Simulation summary

vdW-DF3-opt2 predicts that CdI2-type SiS2 [P-3m1] (uniaxial [11-20] strain of -0.5%) has a mean atomic volume of 18.1 Å^3/atom. Experiment gives unstrained SiS2 (I-42d) a volume of 21.34 Å³/atom (diffraction). r2SCAN gives Ca2SnTe2Se [C2/m] a mean atomic volume of 30.8 Å^3/atom.